ZrCu₂Tl₂Se₄ [C2/m, No. 12] / PBEsol0 / computed E_gap: 1.45 eV
Ag₃P₁₁ [Cm, No. 8], at p = 3 GPa / PBEsol / me*: 0.44 m_e
CsCl-type InTe, at p = 1.5 GPa / PET-OMAD-S (machine-learned potential) / volume: 26.3 A^3/atom; vs lab value: InTe (Fm-3m) at ambient pressure: volume 29.22 Å³/atom (diffraction)
Pd₃ScIn₂ [P4/mmm, No. 123] / PBEsol / electronic density of states near the Fermi level (within about 0.2 eV): 0.454 states/eV per atom / Voigt–Reuss–Hill shear modulus: 41.91 GPa / VRH-averaged elastic modulus E: 113.7 GPa / second-order elastic constant C11: 162.2 GPa / second-order elastic constant C12: 121.1 GPa / second-order elastic constant C13: 113.6 GPa
Ag₂Ir₂Ca₃SrN₂ [Fmmm, No. 69] / r2SCAN / unit-cell edge length a: 7.538 angstrom / lattice constant b: 10.20 angstrom / c-axis lattice parameter: 10.41 angstrom / mass per unit volume: 6.934 g/cm3 / average nearest-neighbor distance: 2.419 angstrom
FeYSi [Pnma, No. 62] / r2SCAN / E_f: -0.39 eV atom⁻¹
CsZnBi [P4/nmm] / PET-MAD-S 1.6 (machine-learned potential) / second-order elastic constant C44: 7.63 GPa / Poisson's ratio νH in the Hill approximation: 0.241 / polycrystalline longitudinal sound velocity: 2.116 km/s / transverse sound velocity vt of the polycrystalline aggregate: 1.237 km/s / Debye temperature derived from elastic moduli: 123.8 K
baddeleyite-type TiO2 [P21/c] / HSE06 / unit-cell edge length a: 4.796 angstrom / lattice constant b: 4.848 angstrom / c-axis lattice parameter: 5.025 angstrom / mass per unit volume: 4.611 g/cm3 / average nearest-neighbor distance: 1.895 angstrom / conventional-cell β: 100.0 °; vs lab value: density 4.72 g/cm³ (akaogiite)
GaCuTeS [Cc, No. 9], -2% (001) biaxial strain / PBEsol / computed E_gap: 0.67 eV
In₄SrBaO₈ [Pm, No. 6], at p = 12 GPa / DD-RSH-CAM / computed E_gap: 5.21 eV
YAB (YAl3B4O12) [R32], at 8 GPa / PBEsol / volume: 8.7 A^3/atom; vs lab value: YAl3B4O12 (R32) at ambient pressure: volume 9.03 Å³/atom (diffraction)
Mg2Y3Sn [P-3m1], on the lattice of Mg2Y3Al / mBEEF / electronic density of states near the Fermi level (within about 0.2 eV): 0.588 states/eV per atom
GaNiAgSc [P6̄m2, No. 187] / r2SCAN / mass per unit volume: 7.132 g/cm3 / average nearest-neighbor distance: 2.608 angstrom / unit-cell edge length a: 4.229 angstrom / c-axis lattice parameter: 8.454 angstrom / d_min(Ag–any atom): 2.706 angstrom
BiCuRb₅P [R3m, No. 160] / HSE06 / E_f: -0.29 eV atom⁻¹
VSi₂C₃ [Cmc2₁, No. 36] / PBEsol / volume: 10.7 A^3/atom
WNbTe₄, atomically thin sheet / LDA / computed E_gap: 0.00 eV
GeSi₆C [Amm2, No. 38], -1.5% uniaxial deformation along [001] / MVS / electronic density of states near the Fermi level (within about 0.2 eV): 0.061 states/eV per atom
C₁₃H₉NSe [P2₁2₁2₁, No. 19], at p = 4 GPa / rVV10 / volume: 8.9 A^3/atom; vs lab value: C13H9NSe (P212121) at ambient pressure: volume 10.91 Å³/atom (163 K, diffraction)
MgInVCl6 [P312] / PBEsol / E_f: -1.38 eV atom⁻¹
ZrLa [Pm3̄m, No. 221] / r2SCAN (remark: doubtful) / electronic density of states near the Fermi level (within about 0.2 eV): 1.477 states/eV per atom / mean Fermi velocity ⟨vF⟩: 3.073 10⁵ m/s
FeLaMg₂Ba [P4/mmm, No. 123] / SevenNet-l3i5 (machine-learned potential) / Voigt–Reuss–Hill shear modulus: 10.77 GPa / VRH-averaged elastic modulus E: 29.28 GPa / second-order elastic constant C11: 67.31 GPa / second-order elastic constant C12: 8.07 GPa / second-order elastic constant C13: 11.89 GPa / second-order elastic constant C33: 126.8 GPa
MoCo4Ga3 [P4/mmm] / WC / E_f: -0.21 eV atom⁻¹
YVO4 [I41/amd], +2% biaxial strain in the (100) plane / SCAN+rVV10 / hole conductivity effective mass (directional harmonic mean): 4.325 m_e
Ti₂WZr₂C₅ [R3̄m, No. 166] / PET-OMAD-S (machine-learned potential) / volume: 11.0 A^3/atom